DFT results

formula, symmetry, functional, volume [Å³ per atom], experiment
zinc-blende BP, F-43m, PBEsol+D3, 11.6, volume 11.77 Å³/atom (diffraction)
tetragonal Co2NiPt, I4/mmm, DFT-PBEsol, 11.7, -